Calculated properties

When ScBr2I (space group C2/m) is calculated with rVV10, the formation energy is -1.89 eV per atom. We ran WC on YNiIn (space group P-62m) and found that its density of states within about 0.4 eV of the Fermi level is 0.716 states/eV per atom. We ran HISS on B_{i}⁰ in Ag6Zn6Sn (space group C2/m) (26-atom cell) and found that its density of states within about 0.4 eV of the Fermi level is 0.202 states/eV per atom. When V_{Te}⁰ (site 2 of 7) in CdHg3Zn3Te7 (space group R3m) (42-atom cell, from the pure elements) is calculated with DFT-PBEsol, the formation energy is 1.69 eV. We ran DFT-r2SCAN on V_{B}⁰ (next to 4 P) in Al3B3P4As2 (space group P3m1) (48-atom cell) and found that its largest spin moment on one atom is 0.085 μB. When the monoclinic EuI2(010) surface (8.1 Å film) is calculated with DFT-HSE06, the largest spin moment on one atom is 6.982 μB. When B1 HfN is calculated with DFT (LDA), the volume is 11.2 Å³ per atom. Experimentally, HfN (Fm-3m) has a volume of 11.53 Å³/atom (diffraction). When B substituting for Be in Be3ZnTe4 (space group P-43m) (8.33% B) is calculated with DFT-HSE06, the net spin moment of the cell is 1 μB and the largest spin moment on one atom is 0.228 μB. We ran DFT-HSE06 on the Hf2PtGa2(100) surface (space group C2/m) (9.0 Å film) (remark: doubtful: it includes the strain energy of another functional's geometry) and found that its surface energy is 1.99 J/m². When TiNi (space group Immm) is calculated with MACE-MPA-0 (machine-learned potential), the volume is 13.9 Å³ per atom. In experiments on TiNi (P21/m), the volume is 13.69 Å³/atom (diffraction). When NaCl-type ThC is calculated with r2SCAN+D3(BJ), the density of states within about 0.4 eV of the Fermi level is 0.422 states/eV per atom. When V2Se (space group P4/nmm) is calculated with r2SCAN+D3(BJ), the density of states within about 0.4 eV of the Fermi level is 0.740 states/eV per atom. We ran DFT-PBEsol on Zr3NbTi2Ge4 (space group Amm2) and found that its volume is 17.4 Å³ per atom. When Nb3WC4 (space group Fmm2) is calculated with DFT (LDA), the density of states within about 0.4 eV of the Fermi level is 0.618 states/eV per atom. We ran DFT-HSE06 on Ga2S2Te (space group I41md) and found that its calculated widest gap near the Fermi level is 3.046 eV and its calculated gap between filled and empty levels is 3.046 eV. We ran TPSS on a nanosheet of PtS2 (space group Pbca) (4 layers) and found that its electron affinity is 3.87 eV.